First-principles data

## Ga$_8$PAs$_7$ (No. 121)
hybrid DFT (HSE06) results
calculated widest gap near the Fermi level: 1.452 eV
calculated gap between filled and empty levels: 1.452 eV

## Cd$_2$Zn$_2$S$_3$Se (No. 38), neutral Se antisite on the S site (site 1 of 2), 32-atom host supercell
r2SCAN+rVV10 results
calculated widest gap near the Fermi level: 1.522 eV
calculated gap between filled and empty levels: 1.522 eV

## ilmenite CdSnO3 (R-3), Zr substituting for Cd, 1 in 8
hybrid DFT (HSE06) results
calculated widest gap near the Fermi level: 2.376 eV
calculated gap between filled and empty levels: 0.000 eV
experimental value: undoped CdSnO3 (ilmenite, R-3): band gap = 3.07 eV

## Ga$_7$AlP$_4$As$_4$ (No. 160)
mTASK results
calculated widest gap near the Fermi level: 2.154 eV
calculated gap between filled and empty levels: 2.154 eV

## Mg$_2$Cd$_2$S$_3$Te (No. 160), neutral missing Te atom, 32-atom host supercell
r2SCAN+D3(BJ) results
calculated widest gap near the Fermi level: 0.718 eV
calculated gap between filled and empty levels: 0.718 eV

## Mg$_2$SiO$_4$ (No. 36), Cu substitutional on Si, substituted fraction x = 1/6
hybrid DFT (HSE06) results
calculated widest gap near the Fermi level: 4.420 eV
calculated gap between filled and empty levels: 1.529 eV
net spin moment of the cell: 1 μB
largest spin moment on one atom: 0.536 μB
experimental value: undoped Mg2SiO4 (forsterite, Pnma): band gap = 7.8 eV

## chalcopyrite CdGeAs$_2$ (No. 122)
PBE0 results
remark: doubtful: the cell isn't fully relaxed
calculated widest gap near the Fermi level: 1.323 eV
calculated gap between filled and empty levels: 1.323 eV
experimental value: band gap = 0.53 eV

## MgAgAs-type TiPtGe, Lu substitutional on Ti, substituted fraction x = 1/8
DFT (PBEsol) results
calculated widest gap near the Fermi level: 0.759 eV
calculated gap between filled and empty levels: 0.000 eV

## KCu2TaSe4 (Pm)
hybrid DFT (HSE06) results
calculated widest gap near the Fermi level: 2.545 eV
calculated gap between filled and empty levels: 2.545 eV

## CdHgSSe (No. 8), neutral missing Se atom (next to 3 Cd and 1 Hg), 32-atom host supercell
SG4 results
calculated widest gap near the Fermi level: 0.593 eV
calculated gap between filled and empty levels: 0.593 eV

## SrBi2O4 (C2/m)
DFT (PBEsol) results
calculated widest gap near the Fermi level: 2.539 eV
calculated gap between filled and empty levels: 2.539 eV

## antiperovskite Sr3SnO (Pm-3m), As substituting for Sn, 1 in 7
hybrid DFT (HSE06) results
calculated widest gap near the Fermi level: 0.263 eV
calculated gap between filled and empty levels: 0.000 eV